Calculated properties

cubic Cs2TiCl6 in No. 225, at 1.5 GPa by PBEsol → volume 26.7 Å³ per atom [expt.: Cs2TiCl6 (Fm-3m) at ambient pressure: volume = 29.64 Å³/atom (diffraction)]
NiSn in Pnma by PBEsol → longest distance from Sn to its first shell of neighbours 2.683 Å
Sr2ZrHfO6 in Fm-3m by PBEsol (remark: doubtful) → hole mass (harmonic mean over directions) 1.237 m_e
rock salt SnTe in No. 225, +2.4% uniaxial strain along [110], other dimensions held by LDA → energy relative to the unstrained cell 4.539 meV/atom, uniaxial stress, positive in tension 1.907 GPa
SiGe in P21/m, -1.2% biaxial strain in the (001) plane by GFN1-xTB (tight binding) → volume 22.8 Å³ per atom
tetragonal Ba2CaWO6 in No. 87, -3% biaxial strain in the (110) plane by r2SCAN → calculated smallest direct gap 3.412 eV [expt.: unstrained Ba2CaWO6 (I4/m): band gap = 3.6 eV (powder, diffuse reflectance)]
monoclinic Sn2Si3 in No. 8, +2% biaxial strain in the (001) plane by GFN1-xTB (tight binding) → lowest optical phonon at the zone centre (negative if imaginary) 21.92 cm⁻¹
Nb2C in P-3m1, at 6 GPa by PBE (remark: doubtful) → Drude plasma energy (mean over directions) 3.116 eV, Drude plasma energy (along c) 3.196 eV
cubic NbW in No. 221 by SevenNet-0 (machine-learned potential) → formation energy -0.14 eV per atom
tetragonal ScNbSn4 in No. 97 by PET-OMat-S (machine-learned potential) → volume 24.0 Å³ per atom
tetragonal BaSrZr2O6 in No. 123 by rigid-ion Morse (force field) → volume 14.6 Å³ per atom
tetragonal HfSnGe2O8 in No. 82 by HSE06@PBE → calculated band gap 3.78 eV
Cd5S2Se3 in C2/m, +4.5% shear strain between [100] and [010] by PBEsol → density of states within about 0.2 eV of the Fermi level 0.133 states/eV per atom, energy relative to the unstrained cell 5.456 meV/atom, shear stress 1.796 GPa
tetragonal Mo2Al2Cu in No. 107 by PBEsol → calculated band gap 0.00 eV
orthorhombic RuPdGe2 in No. 31 by r2SCAN → lattice constant a 3.233 Å, lattice constant b 5.753 Å, lattice constant c 6.577 Å, density 9.577 g/cm³, mean distance to the nearest neighbour 2.476 Å, shortest distance from Pd to its first shell of neighbours 2.454 Å
In3GaSe2S2 in P3m1 by r2SCAN+D3(BJ) → hole mass (harmonic mean over directions) 0.304 m_e
CuPt-ordered Ga2AsSb in R3m, -1% uniaxial strain along [0001] by PBEsol → density of states within about 0.2 eV of the Fermi level 0.028 states/eV per atom, energy relative to the unstrained cell 0.952 meV/atom, uniaxial stress, positive in tension -1.098 GPa
CdI2-type NiO2, -1% biaxial strain in the (0001) plane by GW (G₀W₀@PBE) → calculated smallest direct gap 1.804 eV
tetragonal W3P in No. 121 by r2SCAN → density of states within about 0.4 eV of the Fermi level 0.574 states/eV per atom
trigonal TaWSSe3 in No. 156, -3% uniaxial strain along [11-20], other dimensions held by LDA → density of states within about 0.2 eV of the Fermi level 0.455 states/eV per atom
Bi2O2Te in I4/mmm by LDA → density of states within about 0.2 eV of the Fermi level 0.059 states/eV per atom
rhombohedral MoTeSe in No. 160, +1% biaxial strain in the (0001) plane by optB88-vdW → calculated band gap 0.59 eV
cubic Ag3Sb in No. 221 by PBEsol → bulk modulus 102 GPa
berlinite (AlPO4) in P3121, +1.5% uniaxial strain along [11-20] by PBEsol → mean transverse strain -0.214 %
cryolite-type Na3ScCl6, -2.4% biaxial strain in the (001) plane, other dimensions held by PET-OMAD-S (machine-learned potential) → energy relative to the unstrained cell 5.281 meV/atom, mean in-plane stress, positive in tension -1.603 GPa
TiNbSiGe in Pmmm by PBEsol → formation energy -0.45 eV per atom
trigonal BaMg2P2 in No. 164, +2.25% biaxial strain in the (0001) plane by GW (G₀W₀@PBEsol) → calculated smallest direct gap 2.588 eV
hexagonal MnPtGa, no spin by PBE → density of states within about 0.4 eV of the Fermi level 1.766 states/eV per atom, energy relative to the ferromagnetic start 1061 meV per Mn atom
Sb3B5N8 in P3m1, on the lattice of Al3B5N8 by LDA → density of states within about 0.4 eV of the Fermi level 0.138 states/eV per atom
NaFeO2 in C2/m, -2% uniaxial strain along [001] by PBEsol → volume 10.3 Å³ per atom [expt.: unstrained NaFeO2 (Pna21): volume = 13.60 Å³/atom (diffraction)]
monoclinic In4P3As in No. 8 by PBEsol → shear modulus (Hill average) 30.82 GPa, Young's modulus (Hill average) 79.67 GPa
TlInSeTe in Ima2 by PBEsol → longest distance from Tl to its first shell of neighbours 3.507 Å